Calculated properties

MgO (Pm-3n), neutral Mg interstitial, 24-atom cell by DFT-PBE -> maximum displacement of a host atom from its unrelaxed position 0.010 Å
Te2 Zr1 (P-3m1) by PBE+D3(BJ) -> ΔEf -0.9 eV atom⁻¹ [experiment: formation enthalpy -294.1 kJ/mol (powder, 298.15 K, fluorine combustion calorimetry)]
Ge1 Hf1 Rh1 (P-62m) by vdW-DF-cx -> mean density of states in a window of roughly ±0.4 eV centred on EF 0.584 states/eV per atom
S1 Se3 W2 (C2/m), isolated sheet, 1L nanosheet by rev-vdW-DF2 (remark: doubtful) -> average electron effective mass 0.44 m₀